DFT results

Ni3Cu5In4 (P-3m1), (10-10) surface, 11.1 Å film / r2SCAN+rVV10 / calculated E_g: 0.00 eV
ordered Cd0.5Zn0.5Se (Pmn21), (100) surface plane, 6.2 Å slab / HSE / calculated E_g: 2.86 eV [measured: bulk Cd0.5Zn0.5Se (alloy, F-43m): band gap 2.1 eV (experimental value quoted from Adachi's 2009 compilation)]
K3In2Br5 (I4/mmm), (110) surface plane, 6.5 Å slab / HSEsol / calculated E_g: 3.55 eV
VPd2Cu, (110)-oriented slab, t ≈ 8 Å, outermost Cu atoms replaced with Li / HSE / calculated E_g: 0.00 eV
NbMoAl2 (P4mm) / TM / calculated E_g: 0.00 eV
Mg4Pt2PdIn (C2/m) / HSE / calculated E_g: 0.00 eV
Ru4Rh3 (P63/m), (0001) surface, 10.7 Å film / HSE / calculated E_g: 0.00 eV
CoPt5 (P-62m), (10-10) surface plane, 8.2 Å slab / HSE / calculated E_g: 0.00 eV
ordered PbS0.2Te0.8 (C2/m), (010) surface plane, 9.0 Å slab / r²SCAN / calculated E_g: 1.15 eV
Ir3Ni (I4/mmm), (100) surface plane, 9.4 Å slab / r²SCAN / calculated E_g: 0.00 eV
Ta2TiNb3Pt2 (C2) / r²SCAN / calculated E_g: 0.00 eV
V2IrC (P63/mmc) / HSE / calculated E_g: 0.00 eV
VTe5 (Cmcm) / BEEF-vdW / calculated E_g: 0.00 eV
HfZrCo2Ni2Zn2 (P-4m2) / MS-B86bl / calculated E_g: 0.00 eV
BaPb3 (R-3m), (0001) surface, 22.9 Å film / r2SCAN+rVV10 / calculated E_g: 0.00 eV [measured: bulk BaPb3 (R-3m): band gap 0 eV (a metal, no gap)]
ScPtCu (I4mm), (100) surface plane, 6.7 Å slab / HSE / calculated E_g: 0.00 eV
Ca2ZrO4 (Pbam), (100) surface plane, 8.5 Å slab / HISS / calculated E_g: 4.14 eV
Sc2Sb (P4/nmm) / HSE / calculated E_g: 0.00 eV
La2O3 (R-3c), (0001) surface plane, 5.1 Å slab / HISS+SOC / calculated E_g: 3.71 eV [measured: bulk La2O3 (P-3m1): band gap 6.0 eV]
CoB (Cmcm) / HSE / calculated E_g: 0.00 eV [measured: CoB (Pnma): band gap 0 eV (a metal, no gap)]
V8Ru (I4/mmm), (101) surface plane, 11.2 Å slab / r2SCAN+SOC / calculated E_g: 0.00 eV
NaLi3C4N4 (Pm) / GGA-PBEsol / calculated E_g: 5.56 eV
Mg3IrCu2 (P-3m1) / DFT-LDA / calculated E_g: 0.00 eV
RbKIn2Sb2H2 (Pm) / HSE / calculated E_g: 1.41 eV